First-principles data

With PBEsol, we obtain for δ1-MoN (-2% [1-100] uniaxial strain) a calculated E_gap of 0.00 eV. Experimentally, unstrained MoN (P63mc) has a band gap of 0 eV (a metal, no gap).
With HSEsol, we obtain for KCu3VS4 (space group P-43m, No. 215) a calculated E_gap of 0.00 eV.
Calculations on MgCdHF3 (space group Cmcm, No. 63) with PBE0@PBE yield a calculated E_gap of 6.65 eV.
Calculations on β-GaAlO3 (space group C2/m) with PBE0@PBE yield a calculated E_gap of 5.59 eV. Measurements on GaAlO3 (alloy, R-3c) find a band gap of 6.45 eV (film, XPS energy-loss onset).
With LDA, we obtain for Fe4Ni (space group Fmmm) (-1.5% biaxial strain in the (001) plane, other dimensions held) a calculated E_gap of 0.00 eV.
With HSE06@PBE, we obtain for ordered Sn0.5Si0.5O2 (space group R-3m, No. 166) a calculated E_gap of 4.73 eV.
Calculations on ordered In0.875Ga0.125As (space group Pmm2, No. 25) with MS2 yield a calculated E_gap of 0.00 eV.
With PBE+rVV10L, we obtain for Cu2PbO2 (space group C2/c, No. 15) a calculated E_gap of 0.67 eV. Measurements on it find a band gap of 1.7 eV (powder, optical measurement).
Calculations on TiCrC2 (space group R-3m) (+0.8% biaxial strain in the (11-20) plane) with LDA yield a calculated E_gap of 0.00 eV.
Calculations on PtCoAl (space group P3m1, No. 156) with PBEsol yield a calculated E_gap of 0.00 eV.
Calculations on Ca2LaFeO6 (space group R-3, No. 148) (in the unit cell of Sr2LaFeO6) with PW91+U yield a calculated E_gap of 0.71 eV.
Calculations on an isolated sheet of AuCuO4F2 with HSE06 yield a calculated E_gap of 2.14 eV.